Formula & Space group & Case & experiment & Method & Remark & Result \\
\hline
double perovskite Ba₂HoSbO₆ & - & - & - & r²SCAN & not the ground state & largest single-site spin moment (m_max) 3.911 Bohr magnetons \\
CrSbF₆ & R-3, No. 148 & - & - & PBEsol+U & - & largest single-site spin moment (m_max) 2.851 Bohr magnetons \\
Ag₃UO₄ & I4/mmm, No. 139 & - & - & LDA+U & - & largest single-site spin moment (m_max) 1.089 Bohr magnetons \\
Li₃RhO₄ & Cmmm, No. 65 & - & - & r2SCAN+D3(BJ) & - & largest single-site spin moment (m_max) 0.922 Bohr magnetons \\
CdNiC₂O₆ & R-3, No. 148 & +2% biaxial strain in the (0001) plane & - & vdW-DF-cx & - & largest single-site spin moment (m_max) 1.592 Bohr magnetons \\
Cu₂MnZrS₄ & Fmm2, No. 42 & - & - & PBEsol & - & largest single-site spin moment (m_max) 3.900 Bohr magnetons; hole conductivity effective mass (directional harmonic mean) 1.010 m₀ \\
Cs2MoOF5 & I4mm & -3.6% biaxial strain in the (001) plane & - & HSE06 & - & largest single-site spin moment (m_max) 0.533 Bohr magnetons; E_strained − E_unstrained 4.022 meV per atom; avg. in-plane stress (+ = tension) -0.831 GPa \\
RbOsF6 & R-3 & on the lattice of KOsF6 & - & r2SCAN+SOC & - & largest single-site spin moment (m_max) 2.214 Bohr magnetons; largest magnitude of the atomic orbital moment μ_L 0.098 Bohr magnetons \\
CaMn₃O₆ & R3, No. 146 & - & - & r2SCAN50 & - & largest single-site spin moment (m_max) 4.407 Bohr magnetons \\
VSTe & P3m1, No. 156 & on the lattice of SnSTe & - & HSE12s & - & largest single-site spin moment (m_max) 1.986 Bohr magnetons \\
MoAlOCl₄ & C2/m, No. 12 & - & - & r²SCAN & doubtful & largest single-site spin moment (m_max) 0.814 Bohr magnetons \\
TiTaO₄ & I4₁md, No. 109 & - & - & N12-SX & - & largest single-site spin moment (m_max) 0.849 Bohr magnetons \\
CrAlCl₆ & R-3, No. 148 & - & - & r²SCAN & - & largest single-site spin moment (m_max) 2.826 Bohr magnetons \\
TiV2MoO6 & R3 & -1.2% biaxial strain in the (11-20) plane & - & r2SCAN+rVV10 & doubtful & largest single-site spin moment (m_max) 1.849 Bohr magnetons \\
MgCdVO4 & Cm & - & - & PBEsol+SOC & - & largest single-site spin moment (m_max) 0.995 Bohr magnetons; largest magnitude of the atomic orbital moment μ_L 0.036 Bohr magnetons \\
MnHfF₆ & R-3, No. 148 & on the lattice of MnTiF6 & - & PBEsol & - & largest single-site spin moment (m_max) 4.340 Bohr magnetons \\
W3Co & Pm-3n & on the lattice of V3Co & - & r²SCAN & doubtful: two programs disagree under PBEsol & largest single-site spin moment (m_max) 1.026 Bohr magnetons \\
NbFe₂Ga & Fm-3m, No. 225 & on the lattice of VFe2Ga & - & PBEsol & - & largest single-site spin moment (m_max) 0.000 Bohr magnetons \\
Ca2FeO3 & P-3m1 & - & - & PBEsol+U & - & largest single-site spin moment (m_max) 3.698 Bohr magnetons \\
CoC₂N₂S₂ & C2/m, No. 12 & - & ordered moment 3.018 μB (for Co, 1.5 K, powder neutron diffraction) & r2SCAN+rVV10+SOC & - & largest single-site spin moment (m_max) 2.538 Bohr magnetons; largest magnitude of the atomic orbital moment μ_L 0.083 Bohr magnetons \\
gadolinium orthogallate & R-3c, No. 167 & on the lattice of GdAlO3 & - & LDA+U & - & largest single-site spin moment (m_max) 6.862 Bohr magnetons \\
RbCrS₂ & R3m, No. 160 & -1% biaxial strain in the (10-10) plane & - & LDA & - & largest single-site spin moment (m_max) 2.829 Bohr magnetons; E_strained − E_unstrained 1.779 meV per atom; avg. in-plane stress (+ = tension) -1.436 GPa \\
CaMgVI₆ & P312, No. 149 & +2% biaxial strain in the (0001) plane, other dimensions held & - & r2SCANh & - & largest single-site spin moment (m_max) 2.683 Bohr magnetons \\
VInSbF6 & P3 & - & - & r2SCAN+rVV10 & - & largest single-site spin moment (m_max) 2.355 Bohr magnetons \\